DFT results

Compound & Space group & System & experiment & Method & Calculated direct gap E$_g$,dir [eV] \\
\hline
ZrZnTl$_2$S$_4$ & #12 & - & - & GGA-PBEsol & 1.046 \\
full-Heusler AlFe$_2$Nb & #225 & - & - & GGA-PBE & 0.313 \\
orthorhombic GeS & Pnma & - & smallest direct gap = 1.59 eV (single crystal, 295 K, photoreflectance) & PBE0@PBE & 2.494 \\
MoW$_2$O$_9$ & #65 & +0.75% axial strain in the [010] direction & - & vdW-DF2 & 0.954 \\